CrVP8 [C2, monoclinic]; MS-PBEl; DOS near E_F (about ±0.2 eV) 0.347 states/eV per atom
NiGe4 [P3_121, trigonal]; r2SCAN; DOS near E_F (about ±0.4 eV) 0.363 states/eV per atom
NaNCO [R3m, rhombohedral], (0001) biaxial strain, ε = -1.2%; LDA; mean atomic volume 12.7 Å3/atom [experimental value: unstrained NaNCO (R3m): volume = 13.93 Å³/atom (diffraction)]
SnInCo2Ir2Hf2 [P-4m2, tetragonal]; r2SCAN; density ρ 13.59 g cm⁻³; mean nearest-neighbour (NN) spacing 2.736 Å; a 4.595 Å; lattice constant c 6.326 Å; average nearest-neighbor distance at the 14-coordinate Sn site 2.990 Å
SrMgSn2O6 [R3], on the lattice of MgCdSn2O6; HSE06; theoretical bandgap energy 4.36 eV
Co3Cu2Ni [C2/m], on the lattice of Co3Cu2Al; PBEsol; magnetic moment 0.91 μ_B/atom
Kr [Fm-3m, cubic], at p = 6 GPa; rVV10; photon energy at which the absorption coefficient reaches 10 μm⁻¹ 8.193 eV; reflectance R at λ = 589 nm 6.971 %; optical constant n at 589 nm 1.718; extinction coefficient at 589 nm 0.000; optical constant n at 193 nm 1.937; extinction coefficient at 193 nm 0.000 [experimental value: Kr (solid, Fm-3m) at ambient pressure: refractive index = 1.367 (at 589 nm, 67 K)]
Sc6CrIr5 [Immm], at 3 GPa; PBEsol; magnetic moment 0.24 μ_B/atom
L11 CuPt [R-3m, rhombohedral], (10-10) plane strained biaxially by +1.6%, remaining dimensions unchanged; r2SCAN; DOS near E_F (about ±0.2 eV) 0.401 states/eV per atom; mean carrier speed at the Fermi energy 7.865 10⁵ m/s; average in-plane stress (σ_xx + σ_yy)/2 (tensile > 0) 7.139 GPa
Pt2La8Se2TeS3 [C2/m, monoclinic], (100) biaxial strain, ε = -1.5%; HSE06; mean atomic volume 27.2 Å3/atom
BiGaMg2O6 [R3, rhombohedral]; vdW-DF2; second-order elastic constant C33 216.6 GPa; second-order elastic constant C44 63.27 GPa; ν_H 0.273; aggregate compressional wave velocity V_P 6.110 km/s; polycrystalline transverse sound velocity 3.416 km/s; θ_D from the mean sound velocity 496.0 K
ZnLaCa [I4mm, tetragonal], +1.6% uniaxial deformation along [100], cell otherwise fixed; vdW-DF-C09; DOS near E_F (about ±0.2 eV) 0.802 states/eV per atom; mean carrier speed at the Fermi energy 3.037 10⁵ m/s; energy relative to the unstrained structure 1.761 meV atom⁻¹; axial stress under uniaxial loading (tensile positive) 0.969 GPa
Ag2Ir2Ca3SrN2 [Pmma, orthorhombic]; PBEsol; formation energy from the elements -0.58 eV/atom
Cu2Lu2S5 [P4_2/m, tetragonal]; HSE06; DOS near E_F (about ±0.4 eV) 0.240 states/eV per atom
ZnCd6MgS8 [P-42m, tetragonal], at p = 2 GPa; TM; orientationally averaged effective hole mass (harmonic average) 0.404 m_0
CH7F5N6O2S [P-1, triclinic], at p = 3 GPa; CHGNet 0.3.0+D3(BJ) (machine-learned potential) (remark: doubtful: it relaxed to a cell whose proportions differ from the given one's by over 8%); mean atomic volume 8.4 Å3/atom [experimental value: CH7F5N6O2S (P-1) at ambient pressure: volume = 10.11 Å³/atom (293 K, diffraction)]
MnRbCl3 [P4/mbm, tetragonal], ++− spin pattern; LDA; theoretical bandgap energy 0.22 eV
Ge2H6O2Te [Cmcm]; HSE06+BSE; exciton binding energy (lowest direct state) 0.970 eV; excitation energy of the lowest-lying bright excitonic state 2.614 eV; n(589 nm) with excitonic effects 2.217
CaBaAsH [P6_3mc, hexagonal]; MACE-MPA-0 (machine-learned potential); Voigt–Reuss–Hill shear modulus 17.64 GPa; isotropic Young's modulus in the Voigt–Reuss–Hill (VRH) scheme 44.79 GPa; second-order elastic constant C11 55.17 GPa; second-order elastic constant C12 25.16 GPa; second-order elastic constant C13 22.84 GPa; second-order elastic constant C33 42.37 GPa
TlK2PO4 [Imm2, orthorhombic]; r2SCAN; formation energy from the elements -2.18 eV/atom
Sn2Pd3Ni5Sr4Ge6 [Fmm2, orthorhombic]; HSE06; theoretical bandgap energy 0.00 eV
GaSbO4 [C2/m]; HSE06; theoretical direct band gap 3.334 eV
Zn2Fe4HfGe [P4/mmm, tetragonal]; PBEsol (remark: doubtful: it relaxed to a cell whose proportions differ from the given one's by over 8%); lowest q = 0 optical phonon frequency ν_opt (minus sign if imaginary) 97.09 1/cm
MgTa3N [Cmcm, orthorhombic]; PBEsol; bulk elastic modulus 184 GPa